Calculated properties

Within PET-OMat-S (machine-learned potential), Co2 Nb1 Ru1 (Pmm2) (+0.5% uniaxial deformation along [100]) is found to have an average volume per atom of 13.1 Å³ per atom.
Within DFT-r2SCAN, Be1 Ni1 (Pm-3m) is found to have an average DOS within approximately ±0.2 eV of the Fermi level of 0.469 states/eV per atom, an average band velocity magnitude at EF of 4.561 10⁵ m/s, a direction-averaged Drude plasma frequency of 6.495 eV and a ρ × λ (directional average) of 6.929 10⁻¹⁶ Ω m².
Hg1 S1 (P3221) was studied in DFT (LDA) (remark: doubtful: it relaxed to a cell whose proportions differ from the given one's by over 8%), where its softest optical mode frequency at q = 0 (negative if unstable) equals 44.05 1/cm.
ordered W0.25Mo0.75S2 (Pmm2) (+1.5% (010) biaxial strain) was studied in HSE06@PBE, where its calculated Eg (direct) equals 1.888 eV.
C3 Fe15 Ga2 Tb2 (R-3m) was studied in DFT-PBE, where its average volume per atom equals 12.4 Å³ per atom.
Within DFT-r2SCAN, Pt1 Si2 Ti1 (P21/m) (+0.75% (001) biaxial strain) is found to have an average DOS within approximately ±0.2 eV of the Fermi level of 0.292 states/eV per atom.
Within vdW-DF-cx, an ultrathin sheet of ordered PbS0.5Se0.5 (remark: doubtful) is found to have an average electron effective mass of 0.14 m₀.
An ultrathin sheet of In2 Se2 Sn1 Te2 was studied in rVV10 (remark: doubtful), where its work function Φ equals 5.23 eV.
Fe1 Li1 O2 (C2/m) was studied in DFT-r2SCAN, where its net spin moment equals 0.00 Bohr magnetons per atom.
ErZr2V3B5 (P63/mmc) was studied in DFT-PBE, where its cell length a equals 3.622 Å and its lattice constant c equals 27.41 Å.
Within EAM (force field), Al8 Mo1 Ti3 (Imm2) is found to have an isotropic shear modulus μ (Hill approximation) of 20.96 GPa, a polycrystalline Young's modulus (Hill) of 55.88 GPa, a νH of 0.333, a longitudinal wave velocity of the polycrystalline aggregate of 4.764 km s⁻¹, a transverse elastic wave velocity in the polycrystal of 2.385 km s⁻¹ and a Debye temperature (elastic) of 309.1 K.
KCo2In9 (P6/mmm) (-1.5% biaxial strain in the (10-10) plane) was studied in MACE-MPA-0 (machine-learned potential), where its E_strain equals 2.247 meV per atom and its ⟨σ∥⟩ (tension positive) equals -1.002 GPa.
MnFe2Pt2Ni7 (Pmmm) (+2% uniaxial strain along [001]) was studied in revPBE, where its average DOS within approximately ±0.4 eV of the Fermi level equals 0.826 states/eV per atom, its spin polarization ratio near the Fermi energy equals -38.11 % and its largest atomic spin magnetic moment equals 3.499 Bohr magnetons.
Within DFT-r2SCAN, RuIr (P-6m2) is found to have an average volume per atom of 13.9 Å³ per atom.
Hf1 Si4 Ti1 Zr2 (Pm) (+2% (001) biaxial strain) was studied in PET-OMat-S (machine-learned potential), where its E_strain equals 10.53 meV per atom and its ⟨σ∥⟩ (tension positive) equals 4.881 GPa.
ordered Na0.5Li0.5Cl (P4/mmm) was studied in DFT-PBE, where its average electron effective mass equals 0.43 m₀.
When Ge (Fd-3m) is measured, the shear modulus is 54.8 GPa, the Young's modulus is 130.3 GPa (cubic, 298 K), the Poisson's ratio is 0.28, the Vickers hardness is 780 kgf/mm² (diamond) and the longitudinal speed of sound is 5.41 km/s. Within DFT-PBE, Ge is found to have an isotropic shear modulus μ (Hill approximation) of 43.00 GPa, a polycrystalline Young's modulus (Hill) of 101.1 GPa, a total energy per atom referenced to the hexagonal diamond (lonsdaleite) phase of -20.77 meV per atom, a νH of 0.176, a calculated Vickers hardness (empirical relation) of 6.493 GPa and a longitudinal wave velocity of the polycrystalline aggregate of 4.722 km s⁻¹.
Experiment gives Sn (β-Sn, I41/amd) a highest zone-centre phonon of 132.5 cm⁻¹ (Γ5 mode, neutron scattering). lonsdaleite-type Sn was studied in PET-OMAD-S (machine-learned potential) (remark: without LO-TO splitting), where its highest-frequency Γ mode without LO–TO splitting equals 181 1/cm.
Within DFT-PBE, orthorhombic tridymite (SiO2) (C2221) (+1.12% shear deformation between [001] and [010]) is found to have an E_strain of 0.229 meV per atom and a τ_shear of 0.410 GPa.
Within DFT-PBE, Ag3 In1 (P-6m2) is found to have a formation energy of 0.03 eV per atom.
Experiment gives LaScO3 (Pnma) a refractive index of 2.15 (film, ellipsometry at 400 nm). Within DFT-PBEsol, LaScO3 (P3m1) (at 3 GPa) is found to have a softest optical mode frequency at q = 0 (negative if unstable) of 140.3 1/cm, an average ε∞ of 5.124, an orientationally averaged refractive index in the long-wavelength limit of 2.264 and a double refraction (ne − no) of -0.055.
ZrVN2 (Pmmn) was studied in DFT-r2SCAN (remark: doubtful: it includes the strain energy of another functional's geometry), where its formation energy equals -1.50 eV per atom.
Within DFT-PBEsol, Hf1 O6 Pb2 Ti1 (Amm2) (under 6 GPa) is found to have an average volume per atom of 12.7 Å³ per atom.
C1 Mo1 N1 Ru1 (P3m1) was studied in SevenNet-l3i5 (machine-learned potential), where its softest optical mode frequency at q = 0 (negative if unstable) equals -77.70 1/cm.
Within DFT-PBEsol, Ba2ZrTiO6 (P4/mmm) (+0.75% uniaxial strain along [110]) is found to have a calculated Eg (direct) of 1.984 eV.
C3 Nb1 Ta2 (P-3m1) (under 1.5 GPa) was studied in PW91, where its D(EF) equals 0.288 states/eV per atom.
Within PBE+U, NiZnV2O7 (C2) is found to have an average volume per atom of 14.0 Å³ per atom.
Within PBE+D3(BJ), As3 Bi2 Br3 Sc2 (C2/m) is found to have a D_calc of 5.931 g/cm^3, an average distance from each atom to its closest neighbor of 2.735 Å, a cell length a of 19.00 Å, a lattice constant b of 3.905 Å, a lattice constant c of 7.358 Å and a conventional-cell β of 93.97 degrees.
In experiments on GeO2 (P42/mnm), the band gap is 4.6 eV (rutile, single crystal, spectroscopic ellipsometry). rutile GeO2 (P42/mnm) was studied in LAK, where its calculated band-gap energy equals 2.68 eV.
Within PET-OMAD-S (machine-learned potential), Ta2Nb3As5 (R-3m) (remark: without LO-TO splitting) is found to have a highest-frequency Γ mode without LO–TO splitting of 285 1/cm.
Experiment gives unstrained K2NaAlF6 (elpasolite, Fm-3m) a refractive index of 1.376 (at 589 nm). Within DFT-r2SCAN, elpasolite K2NaAlF6 (-1% (111) biaxial strain) is found to have a softest optical mode frequency at q = 0 (negative if unstable) of 61.55 1/cm, an average ε∞ of 1.954, an orientationally averaged refractive index in the long-wavelength limit of 1.398 and a double refraction (ne − no) of 0.000.
Within DFT (LDA), YGa5N6 (P3m1) is found to have an average volume per atom of 12.0 Å³ per atom.